Ag3Hg in Pm-3m, cubic (cell parameters taken from Ti3Hg) was studied in PET-OMAD-S (machine-learned potential), where its VRH shear modulus G equals 39.48 GPa, its Hill Young's modulus E_H equals 107.1 GPa, its C11 equals 160.5 GPa, its C12 equals 105.3 GPa, its C44 equals 50.19 GPa and its Poisson's ratio (Voigt–Reuss–Hill average) equals 0.356.
MgZr3 in Pm-3m was studied in CHGNet 0.3.0 (machine-learned potential), where its VRH shear modulus G equals 7.68 GPa, its Hill Young's modulus E_H equals 22.28 GPa, its C11 equals 77.86 GPa, its C12 equals 75.64 GPa, its C44 equals 20.57 GPa and its Poisson's ratio (Voigt–Reuss–Hill average) equals 0.451.
Within PBEsol, CuCo2BiO4 in C2/m, monoclinic is found to have a VRH shear modulus G of 62.93 GPa, a Hill Young's modulus E_H of 167.1 GPa, a Poisson's ratio (Voigt–Reuss–Hill average) of 0.328, an isotropic aggregate V_P of 5.407 km/s, a speed of sound (shear waves, polycrystal) of 2.736 km/s and a Debye temperature Θ_D from the average sound velocity of 407.9 K.
Within PET-OMat-S (machine-learned potential), Hg2SSe in P3m1, trigonal is found to have a VRH shear modulus G of 14.71 GPa, a Hill Young's modulus E_H of 39.77 GPa, a C11 of 64.26 GPa, a C12 of 37.24 GPa, a C13 of 30.49 GPa and a C33 of 77.16 GPa.
Within r2SCAN, rock-salt SnS is found to have a VRH shear modulus G of 33.42 GPa, a Hill Young's modulus E_H of 84.40 GPa, a C11 of 144.9 GPa, a C12 of 16.54 GPa, a C44 of 20.90 GPa and a Poisson's ratio (Voigt–Reuss–Hill average) of 0.263. Experiment gives SnS (Pnma) a shear modulus of 23.11 GPa (polycrystal, 97% dense, ultrasonic speeds), a Young's modulus of 39.6 GPa (ultrasonic pulse echo) and a Poisson's ratio of 0.37 (ultrasonic pulse echo).
Within PET-OMAD-S (machine-learned potential), Ta2NbC3 in Immm, orthorhombic is found to have a VRH shear modulus G of 148.8 GPa, a Hill Young's modulus E_H of 382.5 GPa, a Poisson's ratio (Voigt–Reuss–Hill average) of 0.285, an isotropic aggregate V_P of 6.327 km/s, a speed of sound (shear waves, polycrystal) of 3.467 km/s and a Debye temperature Θ_D from the average sound velocity of 517.9 K.
Within PET-OMat-S (machine-learned potential), ZrNi6Ge3Si3 in P-6m2, hexagonal is found to have a VRH shear modulus G of 69.00 GPa, a Hill Young's modulus E_H of 180.4 GPa, a C11 of 223.2 GPa, a C12 of 112.5 GPa, a C13 of 99.01 GPa and a C33 of 359.1 GPa.
Within MACE-MPA-0+D3(BJ) (machine-learned potential), rock-salt RbI (at a pressure of 1 GPa) is found to have a VRH shear modulus G of 6.27 GPa, a Hill Young's modulus E_H of 16.73 GPa and an enthalpy difference with respect to the P63/mmc structure of -30.61 meV atom⁻¹. In experiments on RbI (Fm-3m) at ambient pressure, the Young's modulus is 13 GPa (polycrystal, 298 K). In experiments on RbI (rock salt, Fm-3m) at ambient pressure, the shear modulus is 4.99 GPa (295 K, Hill average of measured single-crystal constants, ultrasonic pulse).
Within PET-MAD-S 1.6 (machine-learned potential), SnSi9 in I-4m2, tetragonal is found to have a VRH shear modulus G of 49.34 GPa, a Hill Young's modulus E_H of 123.0 GPa, a C11 of 151.8 GPa, a C12 of 33.25 GPa, a C13 of 56.25 GPa and a C33 of 130.7 GPa.
Bi2Te3 in R-3m, rhombohedral (at a pressure of 4.5 GPa) was studied in SevenNet-0+D3(BJ) (machine-learned potential), where its VRH shear modulus G equals 16.52 GPa, its Hill Young's modulus E_H equals 45.87 GPa, its C11 equals 86.42 GPa, its C12 equals 46.87 GPa, its C13 equals 67.32 GPa and its C33 equals 101.1 GPa. When Bi2Te3 (R-3m) at ambient pressure is measured, the shear modulus is 18 GPa (polycrystal, 300 K, resonant ultrasound), the Young's modulus is 47 GPa (polycrystal, 300 K, resonant ultrasound), the C11 is 68.47 GPa (single crystal, 300 K, sound velocity), the C12 is 21.77 GPa (single crystal, 300 K), the C13 is 27.04 GPa (single crystal, 300 K) and the C33 is 47.68 GPa (single crystal, 300 K).
GaSb-I was studied in PBE, where its VRH shear modulus G equals 28.25 GPa, its Hill Young's modulus E_H equals 70.02 GPa, its C11 equals 71.60 GPa, its C12 equals 31.33 GPa, its C44 equals 35.45 GPa and its Poisson's ratio (Voigt–Reuss–Hill average) equals 0.239. Experimentally, it has a shear modulus of 34.2 GPa (isotropic average of measured elastic constants), a Young's modulus of 85 GPa (polycrystal, 298 K), a C11 of 88.4 GPa (cubic, single crystal), a C12 of 40.4 GPa (ZnS type, single crystal, adiabatic), a C44 of 43.4 GPa and a Poisson's ratio of 0.31 (zincblende).
Within PET-OMat-S (machine-learned potential), PtNiGeSi in Pm, monoclinic is found to have a VRH shear modulus G of 56.23 GPa and a Hill Young's modulus E_H of 150.1 GPa.
wurtzite InN in P63mc was studied in PBEsol (remark: doubtful), where its VRH shear modulus G equals 52.79 GPa, its Hill Young's modulus E_H equals 140.1 GPa, its C11 equals 212.6 GPa, its C12 equals 108.0 GPa, its C13 equals 88.47 GPa and its C33 equals 221.6 GPa. As measured, it has a C12 of 104 GPa (298 K). As measured, InN (P63mc) has a C11 of 225 GPa (film, grazing-incidence inelastic x-ray scattering), a C13 of 108 GPa (film, grazing-incidence inelastic x-ray scattering) and a C33 of 265 GPa (film, grazing-incidence inelastic x-ray scattering).
4H diamond (C) in P63/mmc was studied in r2SCAN, where its VRH shear modulus G equals 552.0 GPa, its Hill Young's modulus E_H equals 1177 GPa, its C11 equals 1225 GPa, its C12 equals 95.54 GPa and its C13 equals 32.13 GPa. In experiments on C (diamond, Fd-3m), the shear modulus is 535 GPa (Voigt-Reuss-Hill average) and the Young's modulus is 1200 GPa (natural diamond).
IrAl3 in P-6m2 was studied in PET-OMAD-S (machine-learned potential), where its VRH shear modulus G equals 35.77 GPa, its Hill Young's modulus E_H equals 97.13 GPa, its energy relative to the Pmm2 phase equals 184.1 meV atom⁻¹, its Poisson's ratio (Voigt–Reuss–Hill average) equals 0.358, its isotropic aggregate V_P equals 4.661 km/s and its speed of sound (shear waves, polycrystal) equals 2.194 km/s.
W4Se5Te3 in Cm, monoclinic was studied in SevenNet-0+D3(BJ) (machine-learned potential), where its VRH shear modulus G equals 15.97 GPa, its Hill Young's modulus E_H equals 43.79 GPa and its Poisson's ratio (Voigt–Reuss–Hill average) equals 0.371.
Within SevenNet-l3i5 (machine-learned potential), CoPt2Cu in I-4m2 is found to have a VRH shear modulus G of 46.77 GPa, a Hill Young's modulus E_H of 131.0 GPa, a C11 of 248.2 GPa, a C12 of 233.6 GPa, a C13 of 184.3 GPa and a C33 of 283.2 GPa.
PbHgTe2 in R-3m was studied in PET-OMAD-S (machine-learned potential), where its VRH shear modulus G equals 11.60 GPa, its Hill Young's modulus E_H equals 32.07 GPa, its C11 equals 60.94 GPa, its C12 equals 39.15 GPa, its C13 equals 36.35 GPa and its C33 equals 62.56 GPa.
AgW2O6 in Fm-3m, cubic was studied in PET-OMAD-S (machine-learned potential), where its VRH shear modulus G equals 104.3 GPa, its Hill Young's modulus E_H equals 272.6 GPa, its C11 equals 537.7 GPa, its C12 equals 84.17 GPa, its C44 equals 58.26 GPa and its Poisson's ratio (Voigt–Reuss–Hill average) equals 0.307.
YSc2Al3N6 in P3m1 was studied in PET-OMAD-S (machine-learned potential), where its VRH shear modulus G equals 143.9 GPa, its Hill Young's modulus E_H equals 351.9 GPa, its C11 equals 427.0 GPa, its C12 equals 130.5 GPa, its C13 equals 75.40 GPa and its C33 equals 486.1 GPa.
HfPtSe4 in P2/m, monoclinic was studied in MACE-MPA-0+D3(BJ) (machine-learned potential), where its VRH shear modulus G equals 17.60 GPa, its Hill Young's modulus E_H equals 46.38 GPa and its Poisson's ratio (Voigt–Reuss–Hill average) equals 0.317.
cubic perovskite SrFeO3 in Pm-3m, cubic was studied in SevenNet-0 (machine-learned potential), where its VRH shear modulus G equals 45.25 GPa, its Hill Young's modulus E_H equals 120.2 GPa, its C11 equals 156.8 GPa, its C12 equals 96.09 GPa, its C44 equals 59.09 GPa and its Poisson's ratio (Voigt–Reuss–Hill average) equals 0.328.
Within PBEsol, CsLuF4 in R-3m, rhombohedral (cell parameters taken from RbLuF4) is found to have a VRH shear modulus G of 27.95 GPa, a Hill Young's modulus E_H of 75.66 GPa, a C11 of 111.7 GPa, a C12 of 72.81 GPa, a C13 of 66.92 GPa and a C33 of 142.0 GPa.
CuInSn2 in P-3m1, trigonal was studied in PET-OMat-S (machine-learned potential), where its VRH shear modulus G equals 12.53 GPa, its Hill Young's modulus E_H equals 34.21 GPa, its C11 equals 67.88 GPa, its C12 equals 37.36 GPa, its C13 equals 36.85 GPa and its C33 equals 41.19 GPa.